RhCu2Zn5 in P4/mmm, no. 123 | r2SCAN+rVV10 | weighted surface energy γ̄ (Wulff shape): 1.54 J m-2 | flatness of the Wulff polyhedron: 1 | Wulff shape elongation: 1 | sphericity of the Wulff shape: 0.93 | formation energy of a 5 nm nanoparticle: -0.064 eV/atom
SrAu2Se2 in I41/amd, no. 141 | DFT-r2SCAN | average volume per atom: 27.0 A^3/atom
BaTeO3 in P21/m | DFT-HSE06 | theoretical minimum direct band gap: 3.90 eV | theoretical band gap in the presence of spin-orbit coupling: 3.89 eV [measured: smallest direct gap = 3.8 eV (powder, diffuse reflectance), band gap = 3.7 eV (powder, diffuse reflectance)]
GdMnAl4 in Cmcm, (112) surface | DFT-r2SCAN | work function φ: 4.11 eV
Y15MoAu16(111) surface in Fm-3m, no. 225 | DFT-r2SCAN | surface formation energy: 1.05 J m-2
Zn4Se3S in P-43m | DFT-r2SCAN (remark: no self-trapped carrier was found) | self-trapped hole (STH) binding energy: 0.00 eV
Zr5Co4Ni in C2/m | DFT-r2SCAN | largest local moment: 0.98 μ_B | saturation magnetization: 0.00 T | magnitude of the spin polarization at the Fermi level: 0.00 % | energy change from FM to the most stable non-FM ordering: -38 meV per magnetic atom
forsterite (magnesium orthosilicate) in Pnma, no. 62, ion: H, by: interstitial, directions: 3 | a learned potential (on structures that it relaxed and DFT didn't) | ML-potential 3D percolation barrier for interstitial H migration: 1.142 eV
antiperovskite La3SnC(110) surface | r2SCAN+rVV10 (remark: perhaps lowered by a distortion) | surface formation energy: 0.99 J m-2
BaAlBO4 in Cm, no. 8, Ti substituting for Al | r2SCAN, against HSE06's band edges | depth of the donor charge transition level from the CBM: 1.61 eV | acceptor transition level relative to the valence band maximum: 5.26 eV | deepest defect level measured from the nearest band edge: 1.61 eV
Li5SnP3 in C2/c | DFT-r2SCAN | crystallographic density D_x: 2.56 g/cc | energy relative to competing phases: 42 meV per atom | cohesive energy (E_coh): 2.99 eV/atom
Hf3AlC2 MAX phase(10-10) surface in P63/mmc, no. 194 | DFT-r2SCAN | surface formation energy: 2.09 J m-2